Computed values

Calculations on SrH2SnO2BrCl (Cm) with MACE-MPA-0 (machine-learned potential) (remark: without LO-TO splitting) yield a top optical phonon of 3579 cm-1.
Calculations on Zn3HgS2Se2 (Pm) with r2SCAN meta-GGA (remark: without LO-TO splitting) yield a top optical phonon of 319 cm-1.
Calculations on Bi2Sr3Se6 (R-3m) (-1% uniaxial strain along [1-100]) with r2SCAN+D3(BJ) (remark: without LO-TO splitting) yield a top optical phonon of 205 cm-1.
With MACE-MPA-0 (machine-learned potential), we obtain for RuYRbH6 (F-43m) (remark: without LO-TO splitting) a top optical phonon of 1754 cm-1.
With r2SCAN meta-GGA, we obtain for YTiGe (P4/nmm) (remark: without LO-TO splitting) a top optical phonon of 275 cm-1.
With PET-MAD-S 1.6 (machine-learned potential), we obtain for V2TiCaO8 (I-4m2) (on the lattice of CaZrV2O8) (remark: without LO-TO splitting) a top optical phonon of 892 cm-1.
With DFT (PBEsol), we obtain for IrNaS2 (R-3m) (remark: without LO-TO splitting) a top optical phonon of 343 cm-1.
Calculations on CdNi2Ca (R-3m) with r2SCAN meta-GGA (remark: without LO-TO splitting) yield a top optical phonon of 245 cm-1.
Calculations on InCu (P6_3/mmc) (+1.5% uniaxial strain along [1-100]) with r2SCAN meta-GGA (remark: doubtful: the k-mesh, or the interpolation on it, may be too coarse; without LO-TO splitting) yield a top optical phonon of 239 cm-1.
Calculations on GaIn5S8 (I-4) with DFT (PBEsol) (remark: without LO-TO splitting) yield a top optical phonon of 316 cm-1.
When In2O3 (Ia-3) is measured, the highest zone-centre phonon is 636 cm⁻¹ (at 10 K, by Raman spectroscopy, on a single crystal). With DFT (PBEsol), we obtain for indium oxide (R-3) (+2.25% shear strain between [11-20] and [1-100]) (remark: without LO-TO splitting) a top optical phonon of 588 cm-1.
With DFT (PBEsol), we obtain for AgTe2S (Cm) (remark: without LO-TO splitting) a top optical phonon of 249 cm-1.
Calculations on LaLiS2 (R3m) with DFT (PBEsol) (remark: without LO-TO splitting) yield a top optical phonon of 291 cm-1.
With r2SCAN meta-GGA, we obtain for KYS2 (R3m) (remark: without LO-TO splitting) a top optical phonon of 276 cm-1.
With r2SCAN+D3(BJ), we obtain for Rb2CaZnF6 (Fm-3m) (remark: without LO-TO splitting) a top optical phonon of 506 cm-1.
Calculations on GaCu5 (Cmmm) (+2% biaxial strain in the (001) plane, other dimensions held) with r2SCAN meta-GGA (remark: without LO-TO splitting) yield a top optical phonon of 217 cm-1.
Calculations on Mo2ZrTaP4 (Amm2) with DFT (PBEsol) (remark: without LO-TO splitting) yield a top optical phonon of 426 cm-1.
With DFT (PBEsol), we obtain for Ni5Al2 (R-3m) (remark: without LO-TO splitting) a top optical phonon of 362 cm-1.
With r2SCAN meta-GGA, we obtain for Zn4Se3Te (R3m) (remark: without LO-TO splitting) a top optical phonon of 235 cm-1.
With DFT (PBEsol), we obtain for La3YO8 (Cm) (on the lattice of YLu3O8) (remark: without LO-TO splitting) a top optical phonon of 1080 cm-1.
With DFT (PBEsol), we obtain for Al3PAs2 (Imm2) (remark: without LO-TO splitting) a top optical phonon of 417 cm-1.
Calculations on Zn2Cd2MgO5 (R3m) with HISS (remark: without LO-TO splitting) yield a top optical phonon of 659 cm-1.
Calculations on CsAsH2 (Cm) with r2SCAN meta-GGA (remark: without LO-TO splitting) yield a top optical phonon of 2160 cm-1.
Calculations on CuBiSeO (P4/nmm) (+0.75% biaxial strain in the (001) plane) with DFT (PBEsol) (remark: without LO-TO splitting) yield a top optical phonon of 407 cm-1.